[r2SCAN] Ti5Mo [P-1]: theoretical band gap = 0.00 eV
[r2SCAN] Ba4Pd2Si21 [Ama2]: theoretical band gap = 0.00 eV
[HSE06] Cs3Au2Br7 [I4/mmm]: theoretical band gap = 0.00 eV
[HSE06] Tl3MnSe4 [I-43m]: theoretical band gap = 0.00 eV
[r2SCAN] Ca8CuSn2 [C2/m]: theoretical band gap = 0.00 eV
[r2SCAN+rVV10] BaZnSn2F8 [P-1]: theoretical band gap = 3.85 eV
[r2SCAN] Mg3RhIn [Cmcm]: theoretical band gap = 0.00 eV
[r2SCAN] BaNiPuS4 [P-1]: theoretical band gap = 0.32 eV
[HSE06] HfGe [Fm-3m]: theoretical band gap = 0.00 eV; vs measured: HfGe (Pnma): band gap = 0 eV (metallic, no gap)
[HSE06] CeYbSe3 [Cmcm]: theoretical band gap = 0.82 eV
[HSE06] Fr3NpF7 [Cm]: theoretical band gap = 4.26 eV
[HSE06] C29H29NO8S2 [P1]: theoretical band gap = 4.89 eV
[r2SCAN] CaAgScSe3 [Cmcm]: theoretical band gap = 1.23 eV
[HSE06] Sr2CrTiO6 [C2/m]: theoretical band gap = 1.50 eV
[r2SCAN] Au4Zn8Ga [Pmm2]: theoretical band gap = 0.00 eV
[HSE06] EuCmV2O8 [I-4m2]: theoretical band gap = 3.06 eV
[HSE06] KAuI4 [P21/c]: theoretical band gap = 0.88 eV
[r2SCAN+rVV10] Hg2SnBr2 [R-3m]: theoretical band gap = 1.16 eV
[HSE06] Na4NiIn3O8 [R-3m]: theoretical band gap = 0.00 eV
[HSE06] La3InO3 [C2/m]: theoretical band gap = 0.00 eV
[HSE06] Ba3Te2S [Immm]: theoretical band gap = 2.30 eV
[HSE06] NaCuTiSeS2 [Cmcm]: theoretical band gap = 0.17 eV
[HSE06] Tl3Pb2PaS6 [C2/m]: theoretical band gap = 2.45 eV
[HSE06] BaYPuO6 [P-31c]: theoretical band gap = 3.23 eV